First-principles data

Mg₂LaTaSe₆ [R3̄, #148] | DFT-PBEsol (remark: without LO-TO splitting) | top optical phonon: 241 cm-1
RuPt₂AuAl₂ [P4̄m2, #115] | DFT-HSE06 (remark: without LO-TO splitting) | top optical phonon: 360 cm-1
YZnGa₂Al₄ [P4/mmm, #123] | MACE-MPA-0 (machine-learned potential) (remark: without LO-TO splitting) | top optical phonon: 282 cm-1
tetragonal CsAgCl₂ | DFT-r2SCAN (remark: without LO-TO splitting) | top optical phonon: 219 cm-1
ZrHfC₂ [R3m, #160] | DFT-r2SCAN (remark: without LO-TO splitting) | top optical phonon: 683 cm-1
Hf₂CrN [R3̄m, #166] | DFT-HSE06 (remark: without LO-TO splitting) | top optical phonon: 526 cm-1
BaMoO₄ [P2₁/m, #11] | DFT-PBEsol (remark: without LO-TO splitting) | top optical phonon: 899 cm-1; vs expt.: BaMoO4 (I41/a): highest zone-centre phonon = 892 cm⁻¹ (spontaneous Raman)
Zr3AgZn2 [P4/mmm] | DFT-PBEsol (remark: without LO-TO splitting) | top optical phonon: 193 cm-1
zinc-blende BP [F4̄3m, #216] | DFT-PBEsol (remark: without LO-TO splitting) | top optical phonon: 812 cm-1; vs expt.: highest zone-centre phonon = 794 cm⁻¹ (zinc blende, 300 K, Raman scattering)
CrIr₅ [Cmmm, #65] | DFT-PBEsol (remark: without LO-TO splitting) | top optical phonon: 252 cm-1
Ba₂SCl₂ [P3̄m1, #164] | PET-OMat-S+D3(BJ) (machine-learned potential) (remark: without LO-TO splitting) | top optical phonon: 189 cm-1
Nb₃B₄ [Immm, #71] | DFT-r2SCAN (remark: without LO-TO splitting) | top optical phonon: 744 cm-1
TiRuRhAl [P4mm, #99] | DFT-PBEsol (remark: without LO-TO splitting) | top optical phonon: 400 cm-1
CaY2Ru [P4/mmm] | DFT-PBEsol (remark: without LO-TO splitting) | top optical phonon: 192 cm-1
NiSi₂P₃ [Imm2, #44], +3% uniaxial strain along [100], other dimensions held | MACE-MPA-0 (machine-learned potential) (remark: without LO-TO splitting) | top optical phonon: 369 cm-1
Cd4LaY [F-43m] | PET-MAD-S 1.6 (machine-learned potential) (remark: without LO-TO splitting) | top optical phonon: 185 cm-1
GeNb₃C₃Sn [Pmm2, #25], +1.5% biaxial strain in the (001) plane, other dimensions held | rVV10 (remark: without LO-TO splitting) | top optical phonon: 604 cm-1
PbSi₅C₆ [C222, #21] | DFT-PBEsol (remark: without LO-TO splitting) | top optical phonon: 822 cm-1
Ti₂Cr [Cmcm, #63], +1.2% uniaxial strain along [010] | DFT-r2SCAN (remark: without LO-TO splitting) | top optical phonon: 277 cm-1
CdSiBr₆ [R3̄, #148] | DFT-r2SCAN (remark: without LO-TO splitting) | top optical phonon: 297 cm-1
YNiHgGe₂ [I4̄m2, #119], +2.25% biaxial strain in the (001) plane | MACE-MPA-0 (machine-learned potential) (remark: without LO-TO splitting) | top optical phonon: 235 cm-1
Sr₂Ag₂Al [Immm, #71] | MACE-MPA-0 (machine-learned potential) (remark: without LO-TO splitting) | top optical phonon: 203 cm-1
W₂AuPd₃ [Pmm2, #25], +2.4% uniaxial strain along [001] | DFT-r2SCAN (remark: without LO-TO splitting) | top optical phonon: 210 cm-1
TiNbRu₃Ga [Amm2, #38] | MACE-MPA-0 (machine-learned potential) (remark: without LO-TO splitting) | top optical phonon: 269 cm-1
Zr₂MnFeRu₄ [I4/mmm, #139] | DFT-r2SCAN (remark: without LO-TO splitting) | top optical phonon: 263 cm-1
Bi₂Se₂IBr [Pm, #6], +1.6% uniaxial strain along [001] | rVV10 (remark: without LO-TO splitting) | top optical phonon: 165 cm-1
YPdAg₄ [F4̄3m, #216] | MACE-MPA-0 (machine-learned potential) (remark: without LO-TO splitting) | top optical phonon: 243 cm-1
Ga2Al3P3As2 [R3m] | GFN1-xTB (tight binding) (remark: without LO-TO splitting) | top optical phonon: 399 cm-1
CsRb₂Ir₃S₆ [Cm, #8], +2% biaxial strain in the (001) plane, other dimensions held | PET-MAD-S 1.6+D3(BJ) (machine-learned potential) (remark: without LO-TO splitting) | top optical phonon: 329 cm-1
ScSi₂ [P6/mmm, #191] | DFT-r2SCAN (remark: without LO-TO splitting) | top optical phonon: 453 cm-1
CuAg [P6̄m2, #187], on the lattice of PdAg | DFT-r2SCAN (remark: without LO-TO splitting) | top optical phonon: 144 cm-1
ScCdGaAl [Pmmm, #47] | DFT-HSE06 (remark: without LO-TO splitting) | top optical phonon: 286 cm-1